Computed values

γ-TiCu in P4/nmm, at 4 GPa by EAM (force field) (remark: without LO-TO splitting) -> top zone-centre optical mode 284 1/cm
Ta4AsBr in P4mm by MACE-MPA-0 (machine-learned potential) (remark: without LO-TO splitting) -> top zone-centre optical mode 150 1/cm
NaAgO in F-43m, +2% biaxial strain in the (001) plane, other dimensions held by PET-MAD-S 1.6 (machine-learned potential) (remark: without LO-TO splitting) -> top zone-centre optical mode 233 1/cm
Si3GeSn2 in I-4m2, at 2 GPa by GFN1-xTB (tight binding) (remark: without LO-TO splitting) -> top zone-centre optical mode 384 1/cm
SrZrO3 in Amm2 by LDA (remark: without LO-TO splitting) -> top zone-centre optical mode 599 1/cm
cinnabar-type HgTe, at 0.5 GPa by rev-vdW-DF2 (remark: without LO-TO splitting) -> top zone-centre optical mode 159 1/cm; vs lab value: HgTe (zinc blende, F-43m): highest zone-centre phonon = 116 cm⁻¹ (film, 1.5 K, resonant Raman scattering)
Al3PAs2 in Imm2 by PET-OMAD-S (machine-learned potential) (remark: without LO-TO splitting) -> top zone-centre optical mode 413 1/cm
HfTaC2 in P4/mmm, on the lattice of TiTaC2 by PET-MAD-S 1.6 (machine-learned potential) (remark: without LO-TO splitting) -> top zone-centre optical mode 702 1/cm